{"formula": "NaBaCoH6", "sg": "F-43m", "xc": "DFT-HSE06", "cell volume per atom [Å^3/atom]": 12.0}
{"formula": "AlMn₄Ti", "sg": "F4̄3m", "case": "-4.5% isotropic strain within the (111) plane", "xc": "CHGNet 0.3.0 (machine-learned potential)", "cell volume per atom [Å^3/atom]": 11.9}
{"formula": "Fe₃Mn₃Ni₂Pt₂", "sg": "P4mm", "case": "external pressure of 3 GPa", "xc": "DFT-PBEsol", "cell volume per atom [Å^3/atom]": 12.0}
{"formula": "K₅NaP₂", "sg": "P3m1", "xc": "PET-OMat-S (machine-learned potential)", "cell volume per atom [Å^3/atom]": 34.6}
{"formula": "CoPd₂PtSi₄", "sg": "Pm", "xc": "MACE-MPA-0 (machine-learned potential)", "cell volume per atom [Å^3/atom]": 14.1}
{"formula": "Ge5Si7C4", "sg": "Pm", "case": "at 20 GPa", "xc": "GFN1-xTB (tight binding)", "cell volume per atom [Å^3/atom]": 14.6}
{"formula": "O₈P₂Zn₃", "sg": "P1̄", "experiment": "O8P2Zn3 (C2/c): volume = 12.80 Å³/atom (diffraction)", "xc": "DFT-PBEsol", "cell volume per atom [Å^3/atom]": 11.2}
{"formula": "Al₄CuRu", "sg": "P4/mmm", "case": "+0.75% isotropic strain within the (001) plane", "xc": "DFT-r2SCAN", "cell volume per atom [Å^3/atom]": 16.4}
{"formula": "Kr", "sg": "Fm3̄m", "case": "external pressure of 6 GPa", "xc": "HSE06+D3", "cell volume per atom [Å^3/atom]": 30.9}
{"formula": "Sr2SI2", "sg": "R-3m", "xc": "BEEF-vdW", "cell volume per atom [Å^3/atom]": 39.9}
{"formula": "Mg2Hg4Se5S", "sg": "P1", "xc": "DFT-HSE06", "cell volume per atom [Å^3/atom]": 27.8}
{"formula": "Sc2O3", "sg": "Pbca", "case": "+3.6% biaxial strain in the (100) plane", "experiment": "unstrained Sc2O3 (Ia-3): volume = 11.92 Å³/atom (diffraction)", "xc": "rigid-ion Morse (force field)", "cell volume per atom [Å^3/atom]": 12.1}
{"formula": "MnCo4Al5", "sg": "P4/mmm", "xc": "DFT-PBEsol", "cell volume per atom [Å^3/atom]": 11.5}
{"formula": "MgPRu₂", "sg": "Cmcm", "xc": "DFT-r2SCAN", "cell volume per atom [Å^3/atom]": 14.3}
{"formula": "AsBa₄S₃", "sg": "Pm3̄m", "case": "+2.4% isotropic strain within the (111) plane", "xc": "DFT-r2SCAN", "cell volume per atom [Å^3/atom]": 34.9}
{"formula": "Li2NbVS4", "sg": "P-6m2", "xc": "SevenNet-0 (machine-learned potential)", "cell volume per atom [Å^3/atom]": 15.3}
{"formula": "Cu₄STe₃", "sg": "P4mm", "xc": "rev-vdW-DF2", "cell volume per atom [Å^3/atom]": 20.9}
{"formula": "Cs2ZnSi", "sg": "Cmcm", "case": "-2% biaxial strain in the (001) plane", "xc": "BEEF-vdW", "cell volume per atom [Å^3/atom]": 39.6}
{"formula": "B₂Cr₂Ni", "sg": "Immm", "xc": "DFT-r2SCAN", "cell volume per atom [Å^3/atom]": 8.7}
{"formula": "O₆Sn₂Ti", "sg": "P3̄1m", "case": "P3̄1m ordered phase, 33% dissimilar pairs", "xc": "rigid-ion Morse (force field)", "cell volume per atom [Å^3/atom]": 11.4}
{"formula": "Hf₂RuTi", "sg": "P4/mmm", "case": "-0.75% isotropic strain within the (001) plane", "xc": "MACE-MPA-0 (machine-learned potential)", "cell volume per atom [Å^3/atom]": 18.2}
{"formula": "Ga₃In₂P₄Sb", "sg": "R3m", "case": "-3% [112̄0] uniaxial strain", "xc": "PET-MAD-S 1.6 (machine-learned potential)", "cell volume per atom [Å^3/atom]": 23.7}
{"formula": "L10 GaMn", "sg": "P4/mmm", "case": "+2% [110] uniaxial strain", "xc": "DFT-PBEsol", "remark": "not the ground state", "cell volume per atom [Å^3/atom]": 12.7}
{"formula": "L11 CuPt", "xc": "SevenNet-l3i5 (machine-learned potential)", "cell volume per atom [Å^3/atom]": 14.0}